According to HISS, Ti2MnVPt4 (space group #65) has a volume of 15.1 Å³/atom. At the HSE12s level, Au2CdSnTe4 (space group #121) shows a volume of 33.2 Å³/atom. At the DFT (r2SCAN) level, CsInZrF6 (space group #5) (remark: doubtful: it relaxed to a cell whose proportions differ from the given one's by over 8%) shows a volume of 23.3 Å³/atom. At the PET-OMat-S (machine-learned potential) level, RhAl3S6 (space group #148) (uniaxially strained by +0.8% along [0001]) shows a volume of 17.9 Å³/atom. At the WC level, Ag2ZnSnS4 (space group #121) ((001) in-plane biaxial strain of +1%) shows a volume of 22.9 Å³/atom. At the DFT-PBEsol level, tetragonal MoO2 shows a volume of 11.2 Å³/atom. Measurements on MoO2 (P42/mnm) find a volume of 11.02 Å³/atom (diffraction). According to hybrid DFT (HSE06), TiPd2Zn3 (space group P4mm) has a volume of 14.8 Å³/atom. At the DFT-PBEsol level, KNaCu2Se2 (space group P-3m1) (-2% biaxial strain in the (0001) plane) shows a volume of 21.0 Å³/atom. According to r2SCAN+rVV10, ZrIrAl (space group #194) has a volume of 17.2 Å³/atom. At the PET-OMat-S (machine-learned potential) level, Sc3Hf2ZrRu6 (space group #71) shows a volume of 16.8 Å³/atom. At the DFT-PBEsol level, Sc6CoPtCu4 (space group #12) shows a volume of 16.4 Å³/atom. According to optB88-vdW, Zn3Sn2S3Se2 (space group #160) (at 2 GPa) (remark: doubtful: it relaxed to a cell whose proportions differ from the given one's by over 8%) has a volume of 22.8 Å³/atom. At the PET-MAD-S 1.6 (machine-learned potential) level, Ti2ReB2 (space group #127) shows a volume of 11.2 Å³/atom. When it is measured, the volume is 11.09 Å³/atom (diffraction). At the MS2 level, LiHfRhPb (space group #216) shows a volume of 16.8 Å³/atom. At the r2SCAN+D3(BJ)-ATM+SOC level, BaPdO3 (space group P63mc) (+2.4% uniaxial strain along [11-20]) shows a volume of 15.1 Å³/atom. At the DFT (r2SCAN) level, La3AuGa2 (space group P4/mmm) (-2.25% biaxial strain in the (001) plane) shows a volume of 26.4 Å³/atom. At the DFT (r2SCAN) level, MgCd2S3 (space group #164) shows a volume of 19.4 Å³/atom. At the r2SCAN+rVV10 level, Cs2AlVTe4 (space group #5) shows a volume of 40.0 Å³/atom. At the AM05 level, MAX-phase Ta2GaC ((0001) in-plane biaxial strain of +2.4%) shows a volume of 14.3 Å³/atom. According to DFT-PBEsol, cubic Cs2AgBiBr6 ((001) in-plane biaxial strain of +0.5%) has a volume of 35.2 Å³/atom. According to rev-vdW-DF2, Sr3InO (space group Pm-3m) (+1% biaxial strain in the (001) plane) has a volume of 28.2 Å³/atom. According to PET-OMAD-S (machine-learned potential), ordered In0.25Ga0.75P0.5As0.5 (space group #156) has a volume of 22.7 Å³/atom. According to PBEsol+U, Y2B (space group R-3m) has a volume of 24.1 Å³/atom. According to DFT-PBEsol, ordered In0.25Al0.75N (space group #38) (uniaxially strained by -2.4% along [100]) has a volume of 11.5 Å³/atom. According to OFR2, GdIr2Ga2 (space group #139) has a volume of 17.6 Å³/atom. At the MACE-MPA-0 (machine-learned potential) level, ordered Mg0.2Zn0.8Te (space group #119) shows a volume of 30.8 Å³/atom. At the LAK level, TiAs (space group #194) (at 5 GPa) shows a volume of 17.1 Å³/atom. According to DFT (r2SCAN), ordered Si0.625Ge0.375 (space group #1) has a volume of 19.3 Å³/atom. At the SG4 level, Na3SeO4H (space group #215) shows a volume of 14.6 Å³/atom. At the DFT (r2SCAN) level, ZrIr2Pt (space group #123) shows a volume of 15.7 Å³/atom. At the PET-OMat-S (machine-learned potential) level, MgHgSe2 (space group I-42d) (+2% uniaxial strain along [001]) shows a volume of 28.9 Å³/atom. According to DFT (r2SCAN), alpha-cristobalite SiO2 (space group #92) ((100) in-plane biaxial strain of -1%) has a volume of 14.1 Å³/atom. Experiment gives unstrained SiO2 (P41212) a volume of 14.11 Å³/atom (10 K, diffraction).